Relaxed structures from a DFT study of interstitial Ni in MoS2 (R3m)

They can include metastable forms and reference structures, such as a clean host or a free molecule. Learned potentials proposed many of the starting structures, and made any amorphous part.

A periodic cell (Mo16NiS32), relaxed in DD-RSH-CAM with forces of up to 0.28 eV/Å left:
49
Lattice="6.3508 -3.6667 -6.1949 0 7.3333 -6.1949 6.3508 3.6667 6.1949" pbc="T T T"
Mo 6.376 3.683 -12.348
S 7.921 0.924 -7.755
S 4.761 6.407 -7.757
S 6.355 3.672 -7.74
S 9.53 3.674 -7.729
S 7.951 6.417 -7.731
S 11.112 6.417 -7.585
Mo 7.903 -0.889 -6.215
Mo 6.35 1.835 -6.211
Mo 9.483 1.844 -6.217
Mo 4.762 4.585 -6.212
Mo 7.945 4.588 -6.199
Mo 11.112 4.551 -6.154
Mo 3.18 7.297 -6.219
Mo 6.346 7.297 -6.219
Mo 9.499 7.349 -6.152
S 4.761 0.924 -4.676
S 7.92 0.927 -4.674
S 3.179 3.665 -4.677
S 6.345 3.666 -4.677
S 9.501 3.651 -4.652
S 4.762 6.403 -4.676
S 6.349 -1.808 -4.647
S 1.61 6.402 -4.65
S 7.914 6.402 -4.65
S 11.113 6.414 -4.632
S 7.952 4.591 -1.561
S 3.163 1.832 -1.543
S 6.361 1.83 -1.544
S 9.531 1.823 -1.535
S 12.695 1.823 -1.535
S 4.76 4.588 -1.542
S 11.112 4.576 -1.543
S 6.343 7.341 -1.533
S 9.519 7.338 -1.545
S 7.923 10.084 -1.536
Mo 4.766 2.739 -0.025
Mo 11.114 2.737 -0.002
Mo 7.971 2.776 -0.022
Mo 6.391 5.509 -0.023
Mo 9.525 5.501 -0.017
Mo 7.932 8.254 -0.005
S 3.102 1.795 1.508
S 6.425 1.794 1.507
S 9.526 1.859 1.547
S 7.955 4.592 1.52
S 4.762 4.661 1.51
S 6.374 7.317 1.542
Ni 4.766 2.74 2.64
